Simulation summary

crystal; symmetry; observed; functional; remark; result
orthorhombic ScZnKSeS₂; #36; -; r²SCAN; -; "calculated density 3.45 g/cm^3; decomposition energy (negative if stable) 20 meV per atom; cohesive energy 4.08 eV atom⁻¹"
cubic AlW₃; #225; -; r²SCAN; -; heat of formation 0.1 eV atom⁻¹
AgFe(CO3)(SeO3); R3; -; r2SCAN+U; -; "shear modulus of elasticity 33 GPa; Young's modulus E 88 GPa"
hexagonal ordered Sc₁.₅Al₀.₅N; #194; -; r2SCAN+rVV10; -; average volume per atom 14 Å³ per atom
Pb7PtTi16O40; Amm2; -; r2SCANh; -; "theoretical band gap including spin-orbit coupling 2.84 eV; calculated density 5.68 g/cm^3"
rhombohedral ordered W₀.₅Mo₀.₅O₃; #146; -; r²SCAN; -; heat of formation -2.2 eV atom⁻¹
hexagonal TaAlN₂; #194; -; r²SCAN; -; average volume per atom 9 Å³ per atom
orthorhombic NaCsTeOF₆; #36; -; derived from HSE06, and from the study of self-trapping (r2SCAN, with the carrier's self-interaction removed), with any spin-orbit correction; -; theoretical self-trapped electron level above the VBM (any SOC correction included in the gap) 1.01 eV
orthorhombic TaKB₂O₆; #36; -; GGA-PBEsol; -; "calculated density 3.67 g/cm^3; decomposition energy (negative if stable) 101 meV per atom"
orthorhombic Sc₃Si₂S; #51; -; r²SCAN; the magnetic order is undecided; "maximum local magnetic moment 0.18 Bohr magnetons; volume magnetization μ_0M 0.04 T; modulus of the electron spin polarization P(E_F) 15 %; E(lowest non-FM order) − E(FM) 0.0 meV per magnetic atom"
BiF5; Cmc21; BiF5 (I4/m): volume 15.26 Å³/atom (diffraction); HSE06+D3; -; average volume per atom 16 Å³ per atom
Ca2HfTiO6; P21/c; -; DD-r2SCANH with spin-orbit coupling; -; theoretical energy band gap 5.3 eV
hexagonal RhGaO₃; #194; -; r²SCAN; -; K_0 233 GPa
hexagonal Li₂O₂; #189; Li2O2 (hexagonal, P63/mmc): density 2.31 g/cm³ (298 K); r²SCAN; -; "calculated density 2.37 g/cm^3; decomposition energy (negative if stable) 14 meV per atom; cohesive energy 3.72 eV atom⁻¹"
hexagonal Au₄Ba; #194; -; r²SCAN; -; heat of formation -0.4 eV atom⁻¹
monoclinic HfInRbO₄; #6; -; r²SCAN; -; heat of formation -2.6 eV atom⁻¹